LiAg7Cd4Si4S16 (P1) by r2SCANh → average volume per atom 22.1 Å³ per atom
ZrGeSb (P4/nmm, #129) by DFT (r2SCAN) → average volume per atom 21.2 Å³ per atom
Au-Cd compound AuCd5 (P-62m, #189) by DFT (r2SCAN) → average volume per atom 20.3 Å³ per atom
scandium zirconium oxide (Sc4ZrO) (C2/c, #15) by DFT (r2SCAN) → average volume per atom 19.9 Å³ per atom
Ni2Pt3 (I4/mmm) by DFT (r2SCAN) → average volume per atom 13.6 Å³ per atom
In2Ga3As3S3 (Pmm2) by hybrid DFT (HSE06) → average volume per atom 25.2 Å³ per atom
Pd-Ga compound Pd5Ga3 (Pbam, #55) by DFT (r2SCAN) → average volume per atom 14.6 Å³ per atom; vs expt.: volume 14.35 Å³/atom (diffraction)
Mn-Ir-Al compound MnIr2Al4 (R-3m, #166) by DFT (r2SCAN) → average volume per atom 14.9 Å³ per atom
barium zinc phosphide (Ba3Zn2P4) (C2/m, #12) by hybrid DFT (HSE06) → average volume per atom 25.9 Å³ per atom
Zn7Ni8CoO16 (R-3m) by r2SCAN+U → average volume per atom 9.4 Å³ per atom
yttrium scandium sulfide (YSc2S3) (P-3m1, #164) by DFT (r2SCAN) → average volume per atom 18.8 Å³ per atom
Cu24Ti3Mo4TcSe32 (I-42m) by DFT (r2SCAN) → average volume per atom 22.1 Å³ per atom
Nb4In3Bi8SbO28 (P2/m, #10) by hybrid DFT (HSE06) → average volume per atom 14.1 Å³ per atom
NiIrSi (Pnma) by DFT (r2SCAN) → average volume per atom 12.1 Å³ per atom
cesium copper selenide (CsCu2Se3) (C2/m, #12) by r2SCAN+rVV10 → average volume per atom 27.2 Å³ per atom
Li2SnSe3 (Cc) by HSE06+D3 → average volume per atom 23.9 Å³ per atom; vs expt.: volume 25.08 Å³/atom (173 K, diffraction)
BaMg6Ag4 (P-6m2) by DFT (r2SCAN) → average volume per atom 22.8 Å³ per atom
lead zinc indium oxide (PbZnIn2O6) (R3, #146) by DFT (r2SCAN) → average volume per atom 12.6 Å³ per atom
antiperovskite Sr3SnO (Pm-3m) by r2SCAN+rVV10 → average volume per atom 26.9 Å³ per atom
tantalum aluminum carbide (Ta3Al2C) (P4132, #213) by DFT (r2SCAN) → average volume per atom 14.6 Å³ per atom
rubidium titanium oxide (Rb2TiO3) (Cmcm, #63) by r2SCAN+rVV10 → average volume per atom 17.1 Å³ per atom
Pd4H3 (R-3m) by r2SCAN+rVV10 → average volume per atom 9.5 Å³ per atom
copper magnesium iron oxide (Cu3MgFe2O8) (R-3m, #166) by r2SCAN+U+rVV10 → average volume per atom 10.1 Å³ per atom
CaLi2SiSe4 (I-42m, #121) by r2SCAN+rVV10 → average volume per atom 22.2 Å³ per atom